Computed values

When Ga3AlAs3Bi in No. 6 is calculated with PET-OMat-S (machine-learned potential), the atomic volume is 26.1 Å³/atom.

When TiZrHfN3 in No. 44 (-3% biaxial strain in the (001) plane) is calculated with GGA-PBE, the atomic volume is 10.8 Å³/atom.

We ran DFT-LDA on InCuSb in No. 107 and found that its atomic volume is 20.5 Å³/atom.

We ran DFT-LDA on Sn2Sb2Te5 in R3m and found that its atomic volume is 31.7 Å³/atom.

When Nb2TaC3 in No. 71 (-3.6% biaxial strain in the (100) plane) is calculated with MACE-MPA-0 (machine-learned potential), the atomic volume is 10.9 Å³/atom.

We ran MACE-MPA-0 (machine-learned potential) on SnRbCsBr2Cl4 in No. 119 and found that its atomic volume is 34.8 Å³/atom.

When HgPb3Te4 in No. 160 is calculated with rev-vdW-DF2, the atomic volume is 43.1 Å³/atom.

We ran MS2 on zinc-blende TaC and found that its atomic volume is 13.8 Å³/atom. In experiments on TaC (Fm-3m), the volume is 11.04 Å³/atom (diffraction).

When FeOCl-type TiNBr (-0.75% biaxial strain in the (001) plane) is calculated with DFT-LDA, the atomic volume is 16.8 Å³/atom. Experiment gives unstrained TiNBr (Pmmn) a volume of 18.26 Å³/atom (diffraction).

When BAlNSb in No. 26 is calculated with GGA-PBEsol, the atomic volume is 17.1 Å³/atom.

When Mg4Zn3O7 in R-3m (+1.2% biaxial strain in the (0001) plane) is calculated with rigid-ion Morse (force field), the atomic volume is 9.5 Å³/atom.

We ran DFT-LDA on NiSi2 in No. 140 (+2.4% biaxial strain in the (001) plane) and found that its atomic volume is 12.3 Å³/atom. In the lab, unstrained NiSi2 (Fm-3m) shows a volume of 13.17 Å³/atom (diffraction).